First-principles data

[r²SCAN] BaNi2Si2O7 in Cmcm, No. 63: largest spin moment on one atom = 1.690 μB
[PBE] Ag3Hg3Sn2 in Pmm2, No. 25: density of states within about 0.2 eV of the Fermi level = 0.330 states/eV per atom
[PBEsol] SrFeNO2 in P4/mmm, No. 123, (001) plane strained biaxially by -1%: density of states within about 0.2 eV of the Fermi level = 0.413 states/eV per atom, spin polarisation near the Fermi level = 7.85 %, largest spin moment on one atom = 2.304 μB
[PBEsol] LaC2 in I4/mmm, on the lattice of YC2 (remark: without LO-TO splitting): highest zone-center phonon frequency = 1744 cm⁻¹
[HSE06@PBE] Bi5SbSe4Te5 in Cm, No. 8, (001) biaxial strain, ε∥ = +2.4%, ε⊥ = 0: calculated smallest direct gap = 0.322 eV
[r²SCAN] AsSbNP in P3m1, No. 156: density of states within about 0.2 eV of the Fermi level = 0.299 states/eV per atom, mean Fermi velocity = 5.644 10⁵ m/s
[PBEsol] cubic Ca3NAs: volume = 20.9 Å³ per atom [measured: Ca3NAs (Pnma): volume = 21.54 Å³/atom (diffraction)]
[PBEsol] cubic ZrO2: bulk modulus = 254 GPa [measured: ZrO2 (cubic, Fm-3m): bulk modulus = 239 GPa (film, nanostructure, nanocrystalline, 5-10 nm grains, stabilizer-free, derived from indentation, nanoindentation)]
[PBEsol+D3(BJ)] ordered In0.5Ga0.5P in P3m1, No. 156: formation energy = -0.22 eV per atom
[revPBE] wurtzite GaAs in P63mc: calculated smallest direct gap = 0.484 eV [measured: GaAs (zincblende, F-43m): band gap = 1.42 eV (297 K, earlier measurement quoted from literature)]
[PBE] ScTi2V in Pmm2, No. 25, in the unit cell of ScHf2V: net magnetic moment = 0.29 μB per atom
[LDA] NbMoS4 in P-6m2: volume = 17.5 Å³ per atom
[Stillinger-Weber (force field)] CdZn5S3Se3 in Cm, No. 8: shear modulus (Hill average) = 33.87 GPa, Young's modulus (Hill average) = 88.14 GPa
[HSE06@PBE] WSeTe, two-dimensional structure, +2.4% in-plane biaxial strain: calculated band gap = 1.50 eV
[PBE+D3(BJ)] chalcopyrite CuAlS2, in the unit cell of CuGaS2: mean electron effective mass = 0.21 electron masses [measured: unstrained CuAlS2 (I-42d): electron mass = 0.12 m_e (single crystal, exciton reflectivity analysis)]
[PBEsol] GeVS2Se2, two-dimensional structure: density of states within about 0.2 eV of the Fermi level = 0.353 states/eV per atom